Computed values

With PBEsol, we obtain for CsHgSbCl6 in P312 a K0 of 14 GPa.
Calculations on YZn2Ga2 in I4/mmm with PET-OMat-S (machine-learned potential) yield a lowest zone-center optical phonon frequency (negative if imaginary) of 67.04 1/cm.
Calculations on CaFeBi2O6 in R3 with OFR2 yield a total magnetic moment per atom of 0.20 μB/atom.
With MACE-MPA-0+D3(BJ) (machine-learned potential), we obtain for MgIn2Se4 in I-4 a relative energy vs. the R-3m polymorph of 12.14 meV per atom.
With PBEsol, we obtain for Sr2Cu3O5 in Immm (-2.25% biaxial strain in the (001) plane) a mean density of states in a window of roughly ±0.2 eV centred on EF of 0.467 states/eV per atom and an average in-plane stress (tensile positive) of -5.010 GPa.
Calculations on Lu4CO3 in Cmmm (-4.5% biaxial strain in the (001) plane) with MACE-MPA-0 (machine-learned potential) yield an E(ε) − E(0) of 60.74 meV per atom and an average in-plane stress (tensile positive) of -17.84 GPa.
With r2SCAN, we obtain for In3Au2P5 in P4/mmm an average volume per atom of 21.0 Å³ per atom.
Calculations on Zr2Ta3Cr in R-3m (+2.4% uniaxial strain along [1-100], other dimensions held) with PBEsol yield a mean density of states in a window of roughly ±0.2 eV centred on EF of 1.548 states/eV per atom, an E(ε) − E(0) of 7.381 meV per atom and a uniaxial stress (tension positive) of 5.391 GPa.
Calculations on MgLaIrGe2 in F222 (I-4m2 order) with r2SCAN yield a mean density of states in a window of roughly ±0.4 eV centred on EF of 0.465 states/eV per atom.
Calculations on Fe14AlPb in Cmmm with HSE06 (remark: doubtful: the cell isn't fully relaxed) yield a total magnetic moment per atom of 2.59 μB/atom.
With rev-vdW-DF2, we obtain for Ta2NbW5 in Cmmm a mean density of states in a window of roughly ±0.4 eV centred on EF of 0.535 states/eV per atom.
With MACE-MPA-0 (machine-learned potential), we obtain for MgSc4Ir2 in R-3m an E_form of -0.65 eV/atom.
Calculations on CsRbF4 in Cmmm with HSE06 yield a mean density of states in a window of roughly ±0.4 eV centred on EF of 0.644 states/eV per atom.
Calculations on HgAl4P4Te in R3m with MS0 yield an average volume per atom of 22.7 Å³ per atom.
With SCAN, we obtain for CaLu2O4 in Fd-3m an average volume per atom of 14.9 Å³ per atom. Experiment gives CaLu2O4 (Pnma) a volume of 13.29 Å³/atom (diffraction).
Calculations on LiScTe2 in Imm2 with M06-SX (remark: doubtful: it includes the strain energy of another functional's geometry) yield an energy relative to the P-3m1 ordering of 46.34 meV per atom.